L21 Ni2NbSn | RPBE | ΔEf -0.17 eV/atom
lithium nitrate (R-3c) | DFT-HSE06 | ΔEf -0.95 eV/atom; vs experimental value: formation enthalpy = -482.9 kJ/mol (298.15 K, National Bureau of Standards evaluation of thermochemical measurements)
B20 RuGe (P213) | MS2 | ΔEf -0.38 eV/atom
ThCr2Si2-type LaPd2As2 | LAK | ΔEf -0.88 eV/atom
Ba2BiInS5 (Cmc2_1) | vdW-DF2 | ΔEf -1.42 eV/atom
Hg3AsS4Br (P63mc) | r2SCAN0 | ΔEf -0.34 eV/atom
LuIr2 (Fd-3m) | revPBE | ΔEf -0.78 eV/atom
hexagonal Mn3Ge (P6_3/mmc) | DFT (LDA) | ΔEf -0.02 eV/atom
rock-salt strontium selenide (Fm-3m) | r2SCAN+D4 | ΔEf -2.37 eV/atom; vs experimental value: formation enthalpy = -385.8 kJ/mol (298 K)
La2ZrS5 (Pnma) | PBE0 | ΔEf -2.25 eV/atom
B2 MgAg | vdW-DF-cx | ΔEf -0.24 eV/atom; vs experimental value: formation enthalpy = -36.9 kJ/mol (273 K, tin solution calorimetry)
iodine monochloride (P2_1/c) | PBE0 (remark: it relaxed far from the starting structure) | ΔEf -0.15 eV/atom; vs experimental value: formation enthalpy = -35 kJ/mol, or -0.181 eV/atom (monoclinic)
NaAsSe2 (Pbca) | DFT-PBEsol | ΔEf -0.51 eV/atom
Co2Si (Pnma) | DFT-r2SCAN | ΔEf -0.31 eV/atom; vs experimental value: formation enthalpy = -115 kJ/mol (298 K)
SrAuSi3 (I4mm) | RPBE | ΔEf -0.33 eV/atom
LuAg2 (I4/mmm) | DFT-HSE06 | ΔEf -0.31 eV/atom